DFT results

formula; space group; system; experiment; theory; volume [Å3/atom]
CuAu-I ordered InGaAs2; P-4m2; -; -; PET-OMAD-S (machine-learned potential); 25.4
Sr2CaMoO6; Fm-3m; -; Sr2CaMoO6 (P21/c): volume = 13.79 Å³/atom (diffraction); PET-OMAD-S (machine-learned potential); 13.9
ordered Hg0.5Zn0.5S; P3m1; -; -; Stillinger-Weber (force field); 22.3
NaTlO2; R-3m; -; -; PBE+D3(BJ); 13.9
Ag3AuI4; P3m1; biaxially strained by -0.5% in the (0001) plane; -; PBE+D3(BJ); 30.5
TiSiC2; P3m1; -; -; PET-OMat-S (machine-learned potential); 11.4
Al6P4SbAs; Cm; -; -; GFN1-xTB (tight binding); 21.8
CrCl2; Pnn2; -; CrCl2 (Pnnm): volume = 23.00 Å³/atom (diffraction); DFT-LDA; 19.1